{"formula": "ZrCu2Sr2S5", "sg": "C2/m, no. 12", "xc": "r2SCAN", "ε(0)": 25.5}
{"formula": "AgNbP2O8", "sg": "C2/m, no. 12", "xc": "r2SCAN", "ε(0)": 10.2}
{"formula": "GaInCa2O5", "sg": "Cmc21, no. 36", "xc": "r2SCAN", "ε(0)": 11.5}
{"formula": "ZrP2Se6", "sg": "R3, no. 146", "xc": "r2SCAN and r2SCAN+rVV10", "ε(0)": 10.4}
{"formula": "TaCrBa2O6", "sg": "Fm-3m, no. 225", "xc": "r2SCAN+U and HSE06", "ε(0)": 22.1}
{"formula": "AlInCu2Se2S2", "sg": "P1, no. 1", "xc": "r2SCAN", "ε(0)": 10.2}
{"formula": "CuZn2GaS4", "sg": "I-42m", "xc": "r2SCAN", "ε(0)": 9.0}
{"formula": "pyrochlore Sc2Mn2O7", "xc": "PBEsol+U", "ε(0)": 26.6}
{"formula": "RbAlN4H8", "sg": "P4/n, no. 85", "xc": "r2SCAN and r2SCAN+rVV10", "ε(0)": 6.9}
{"formula": "double perovskite NbYSr2O6", "xc": "r2SCAN", "ε(0)": 30.7, "lab value": "static permittivity = 32 (ceramic, microwave frequency)"}
{"formula": "YPS4", "sg": "P-1, no. 2", "xc": "r2SCAN and r2SCAN+rVV10", "ε(0)": 8.0}
{"formula": "TiAl4O8", "sg": "C2/m, no. 12", "xc": "r2SCAN", "ε(0)": 21.7}
{"formula": "NaLa2(CO3)3F", "sg": "P-6m2", "xc": "r2SCAN", "ε(0)": 9.9}
{"formula": "PdK2H4", "sg": "I4/mmm, no. 139", "xc": "r2SCAN", "ε(0)": 5.5}
{"formula": "NiFeTa4O12", "sg": "Cmmm", "xc": "r2SCAN+U and HSE06", "ε(0)": 31.2}
{"formula": "DyCsS2", "sg": "R-3m, no. 166", "xc": "r2SCAN and r2SCAN+rVV10", "ε(0)": 11.7}
{"formula": "BaTe3O8", "sg": "C2/c, no. 15", "xc": "r2SCAN", "ε(0)": 15.1}
{"formula": "MnY6Si2S14", "sg": "P3, no. 143", "xc": "r2SCAN and PBEsol+U", "ε(0)": 17.4}
{"formula": "RuAsP", "sg": "Pmn21, no. 31", "xc": "r2SCAN", "ε(0)": 30.3}
{"formula": "Cu2BaSe2", "sg": "I4/mmm, no. 139", "xc": "r2SCAN", "ε(0)": 23.1}
{"formula": "cubic SrF2", "sg": "Fm-3m", "xc": "r2SCAN", "ε(0)": 6.6, "lab value": "static permittivity = 6.465 (300 K, capacitance at 1 kHz)"}
{"formula": "La2Se3O9", "sg": "Pnma, no. 62", "xc": "r2SCAN", "ε(0)": 11.7}
{"formula": "NH4Be2BO3F2", "sg": "R3, no. 146", "xc": "r2SCAN and r2SCAN+rVV10", "ε(0)": 5.1}
{"formula": "orthorhombic CoLa2O4", "xc": "r2SCAN+U and HSE06", "ε(0)": 36.9}
{"formula": "Lu2MnS4", "sg": "Fd-3m", "xc": "r2SCAN and HSE06", "ε(0)": 12.1}
{"formula": "In2Mg2SeS4", "sg": "P-3m1, no. 164", "xc": "r2SCAN and r2SCAN+rVV10", "ε(0)": 10.9}
{"formula": "Sr3As2", "sg": "Pnma, no. 62", "xc": "r2SCAN and r2SCAN+rVV10", "ε(0)": 16.5}
{"formula": "Ge3Te2Se", "sg": "P3m1, no. 156", "xc": "r2SCAN and r2SCAN+rVV10", "ε(0)": 87.5}
{"formula": "ZnSrO2", "sg": "Pnma, no. 62", "xc": "r2SCAN", "ε(0)": 13.2}
{"formula": "Na2Te2O5", "sg": "C2/c, no. 15", "xc": "r2SCAN", "ε(0)": 17.9}
{"formula": "TcP3", "sg": "Pnma", "xc": "r2SCAN", "ε(0)": 30.2}
{"formula": "CdHg2MgTe4", "sg": "I-42m, no. 121", "xc": "r2SCAN and r2SCAN+rVV10", "ε(0)": 14.7}